Simulation summary

lanthanum monoxide (LaO) (space group P-3m1, trigonal), (01-12) surface plane
functional: r2SCAN+rVV10
E_surf: 0.83 J m⁻²

NiZr4Ge (112) (space group I422, tetragonal), NSP calculation
functional: GGA-PBEsol
E_surf: 1.92 J m⁻²

Al6Cu7TlO14 (space group R-3, rhombohedral)
functional: r²SCAN
average volume per atom: 10.6 Å3/atom

TiSeS (space group P2_1/m, monoclinic)
functional: r2SCAN+rVV10
average volume per atom: 21.1 Å3/atom

K2LiCrF6 (space group Fm-3m)
functional: r2SCAN+U
density: 3.33 g cm⁻³
energy relative to competing phases: -37 meV per atom

potassium trichlorocuprate(I) (K2CuCl3) (space group Pnma, orthorhombic)
functional: r2SCAN+rVV10
B0: 25 GPa

BaSi3O7 (space group Ama2)
functional: derived from the study of a defect (r2SCAN, against HSE06's band edges), and from the study of self-trapping (r2SCAN, with the carrier's self-interaction removed)
energy to replace an electron hole with H⁺: -1.25 eV

Nb4InTe4Se4 (space group R3m, rhombohedral)
functional: r2SCAN+rVV10
remark: the magnetic order is undecided
largest atom-resolved magnetic moment: 0.30 μB
volume magnetization μ0M: 0.03 T

Bi3Ga5O12 (space group Ia-3d)
functional: r2SCAN+rVV10
formation energy: -1.85 eV per atom

As2Te2Se (space group R-3m)
functional: HSE
computed minimum vertical gap between the valence and conduction bands: 0.75 eV

Au2Co3Ta4 (110) (space group I4/mmm, tetragonal)
functional: r²SCAN
E_surf: 2.25 J m⁻²

RbCa2Mo2O8(OH)·H2O (space group Cm, monoclinic)
functional: HSE
computed E_gap: 6.03 eV

Cs3KTe2O6 (01-11) (space group P321, trigonal), against: Si
functional: r2SCAN+rVV10
remark: about 0.6 eV more on a face of like energy
ionisation potential from a semi-local functional: 4.36 eV
E_vac − E_CBM (semilocal DFT): 0.53 eV

millerite (nickel(II) sulfide), (02-21) surface plane
functional: r²SCAN
E_surf: 0.65 J m⁻²

Ga2Pt9Ta (space group P-3m1, trigonal)
functional: r²SCAN
average volume per atom: 15.2 Å3/atom

brownmillerite barium indate
functional: HSE
computed E_gap: 2.29 eV
measured: optical gap = 2.94 eV (at an unstated temperature, by diffuse reflectance spectroscopy, on a polycrystal)

Zn8In7AlS16Cl8 (space group P2), Li on Zn's site
functional: r2SCAN, against HSE06's band edges
dopant acceptor level above the VBM: 1.14 eV
ionisation energy of the defect's deepest level with respect to the closer band edge: 1.14 eV

orthorhombic magnesium tin nitride
functional: r²SCAN
B0: 133 GPa

WSc4C4Te (space group R-3m, rhombohedral)
functional: r²SCAN
B0: 148 GPa

Ni3Gd (space group P3m1, trigonal), neutral nickel monovacancy, Ni-rich conditions
functional: r²SCAN
E_form: 0.30 eV

Co8Mn4NbTa3Sb8 (space group R3m, rhombohedral)
functional: r²SCAN
formation energy: -0.27 eV per atom

Al5Li3Te8 (100) (space group P1, triclinic)
functional: r2SCAN+rVV10
E_surf: 0.42 J m⁻²

Pt4Hf3ScGe4 (space group P-43m, cubic)
functional: DFT-LDA
density: 12.28 g cm⁻³
energy relative to competing phases: 41 meV per atom
DOS at EF: 0.49 per eV per atom

BiMg16Si7O31F (space group Cm)
functional: r2SCAN0
computed E_gap: 5.31 eV